First-principles data

Q: What does PET-OMAD-S (machine-learned potential) give for ordered Al₀.₅Ga₀.₅P (P-4m2, no. 115)?
A: The lowest optical phonon at the zone centre (negative if imaginary) is 112.8 cm⁻¹.

Task: estimate the PBEsol result for RuNiGe4 (R-3m) (+2% biaxial strain in the (11-20) plane).
Answer: density of states within about 0.2 eV of the Fermi level 0.494 states/eV per atom, energy relative to the unstrained cell 4.735 meV/atom and mean in-plane stress, positive in tension 2.440 GPa

Experiment gives LiCl (Fm-3m) a highest zone-centre phonon of 201 cm⁻¹ (film, far-infrared transmission).
Q: What does PBEsol give for rock salt lithium chloride (+2% biaxial strain in the (110) plane) (remark: without LO-TO splitting)?
A: The highest zone-center phonon is 201 cm⁻¹.

Task: estimate the GFN1-xTB (tight binding) result for ZrS3 (P21/m) (-2% biaxial strain in the (001) plane) (remark: doubtful: it relaxed to a cell whose proportions differ from the given one's by over 8%).
Answer: energy relative to the unstrained cell 5.841 meV/atom and mean in-plane stress, positive in tension -2.580 GPa